Computed values

| formula | symmetry | measured | functional | result |
|---|---|---|---|---|
| AuNi₄Nb | F-43m | - | DFT (r2SCAN) | reflectance (450 nm) 58 %; reflectance (550 nm) 57 %; reflectance (633 nm) 60 %; reflectance (650 nm) 62 % |
| Pd₉FeMg₂ | P4/mmm | - | DFT (r2SCAN) | bulk modulus 154 GPa |
| Mo₅KO₁₃ | P2₁ | Mo5KO13 (Cmcm): volume 13.10 Å³/atom (293 K, diffraction) | r²SCAN+U | volume 13 Å³ per atom |
| InGa6Sn2 | C2/m | - | DFT (r2SCAN) | permittivity at 633 nm (ε1) -30; permittivity at 633 nm (ε2) 36 |